First-principles data

Al3CuNi2 (Imma) by SevenNet-0 (machine-learned potential) => mean atomic volume 14.5 A^3/atom
SnAg4 (I4/m, No. 87) by MACE-MPA-0 (machine-learned potential) => mean atomic volume 19.1 A^3/atom
CrRu2Ga (Fm-3m) by r2SCAN-L => mean atomic volume 13.3 A^3/atom
HfSnS2Se2 (P-3m1) by r2SCAN+D3(BJ) => mean atomic volume 23.9 A^3/atom
3R-GaSe by rev-vdW-DF2 => mean atomic volume 25.0 A^3/atom [experimental value: GaSe (P63/mmc): volume = 24.24 Å³/atom (diffraction)]
EuB2 (I4/mmm, No. 139) by PBEsol (remark: not the ground state) => mean atomic volume 15.5 A^3/atom
V3NbCo4 (I4/mmm, No. 139) by SOGGA => mean atomic volume 11.8 A^3/atom
Ni2BaP2 (I4/mmm, No. 139) by optPBE-vdW => mean atomic volume 18.8 A^3/atom
Fe3SnGe2 (P6/mmm, No. 191), -0.5% uniaxial strain along [11-20] by BEEF-vdW => mean atomic volume 15.6 A^3/atom
ScGa2Al2N5 (R3m) by TM => mean atomic volume 11.6 A^3/atom
Cd3PbSeS3 (Cm, No. 8) by SevenNet-0+D3(BJ) (machine-learned potential) => mean atomic volume 28.2 A^3/atom
Bi2Au3NaKCs (R3m, No. 160) by PET-OMAD-S (machine-learned potential) => mean atomic volume 30.1 A^3/atom
Ti2N2O (Cmc21, No. 36) by PBEsol => mean atomic volume 16.2 A^3/atom
Ti2InSi (P4/mmm) by PET-OMat-S (machine-learned potential) => mean atomic volume 17.0 A^3/atom
B2 AlNi (Pm-3m, No. 221) by LDA => mean atomic volume 11.4 A^3/atom [experimental value: volume = 11.96 Å³/atom (diffraction)]
Bi2ZnMgLi2 (P-4m2, No. 115) by r2SCAN => mean atomic volume 24.6 A^3/atom
Rh5Mg (R32, No. 155), at 6 GPa by PBEsol => mean atomic volume 13.5 A^3/atom
Zr2Co2Ni (Immm) by PBEsol => mean atomic volume 14.6 A^3/atom
ZnCu2Au (Pmmm, No. 47) by PET-MAD-S 1.6 (machine-learned potential) => mean atomic volume 13.6 A^3/atom
NbHf3CN3 (Pm-3m, No. 221) by SevenNet-l3i5 (machine-learned potential) => mean atomic volume 11.7 A^3/atom
ZnPb3SeTe3 (Cm, No. 8) by PBEsol => mean atomic volume 31.3 A^3/atom
Mn2PtB2 (Cmmm) by HSE06 => mean atomic volume 11.3 A^3/atom
ordered Zn2Ga0.5Al0.5 (Pmmm, No. 47) by PET-OMat-S (machine-learned potential) => mean atomic volume 16.1 A^3/atom
NbTaHf2Si2 (Immm, No. 71) by PET-OMat-S (machine-learned potential) => mean atomic volume 18.0 A^3/atom